Au5Ni (P4/mmm, No. 123), same cell size and shape as Pt5Ni
functional: DFT-PBEsol
remark: without LO-TO splitting
top optical phonon: 276 cm⁻¹

Cd3SSeTe (P3m1, No. 156)
functional: DFT-r2SCAN
remark: without LO-TO splitting
top optical phonon: 267 cm⁻¹

ferroelectric LiNbO3 (R3c, No. 161), (0001) plane strained biaxially by -1%
functional: DFT-PBEsol
remark: without LO-TO splitting
top optical phonon: 881 cm⁻¹
experiment: unstrained LiNbO3 (R-3): highest zone-centre phonon = 738 cm⁻¹ (powder, Raman scattering)

Ti2TaIr (P4_2/mmc, No. 131)
functional: DFT-PBEsol
remark: without LO-TO splitting
top optical phonon: 332 cm⁻¹